Simulation summary

TaIr (space group P4/mmm)
functional: mBEEF
cell volume per atom: 15.3 Å³/atom
experimental value: TaIr (Pmma): volume 15.47 Å³/atom (diffraction)

CaCo2Si2 (space group I4/mmm), -1.2% biaxial strain in the (001) plane
functional: GGA-PBEsol
lowest ω_opt(Γ) (< 0 if imaginary): 219.7 cm^-1